r²SCAN predicts that Si4 Ta1 Ti1 (#12) has a volume of 14.5 Å³ per atom. r²SCAN gives ordered BaZr0.5Ti0.5O3 (#123) a volume of 13.8 Å³ per atom. GGA-PBEsol predicts that ordered In0.25Ga0.75As (#8) has a volume of 24.2 Å³ per atom. PET-MAD-S 1.6 (machine-learned potential) predicts that ordered Cd0.5Hg0.5Te (#115) has a volume of 35.4 Å³ per atom. GGA-PBE predicts that ordered Al0.75Ga0.25As (#156) has a volume of 23.6 Å³ per atom. GGA-PBEsol predicts that LiPd5PtCd (P4/mmm) has a volume of 14.7 Å³ per atom. PET-OMAD-S (machine-learned potential) predicts that C2 N4 Nb1 Ta4 W1 (#44) has a volume of 11.4 Å³ per atom. r²SCAN gives Al3 F12 Y1 (#229) a volume of 13.8 Å³ per atom. MACE-MPA-0 (machine-learned potential) predicts that Au3 Cd1 Pb1 (#156) has a volume of 23.1 Å³ per atom. PET-OMAD-S+D3(BJ) (machine-learned potential) predicts that sulvanite-type copper tantalum sulfide (#215) has a volume of 18.9 Å³ per atom. LDA predicts that ordered Ge0.5Si0.5N (#122) has a volume of 11.7 Å³ per atom. PBE+D3(BJ) predicts that Hf1 I1 P1 (#156) has a volume of 26.1 Å³ per atom. Experiment gives K2 Ni1 O2 (I4/mmm) a volume of 20.06 Å³/atom (diffraction). GGA-PBE gives K2 Ni1 O2 (#139) a volume of 20.7 Å³ per atom. PET-OMat-S (machine-learned potential) predicts that C1 Ge1 Si2 (#156) has a volume of 16.1 Å³ per atom. GGA-PBEsol gives Al1 In1 O3 (#8) a volume of 11.1 Å³ per atom. LDA gives ordered InTe0.5S0.5 (#156) a volume of 28.8 Å³ per atom.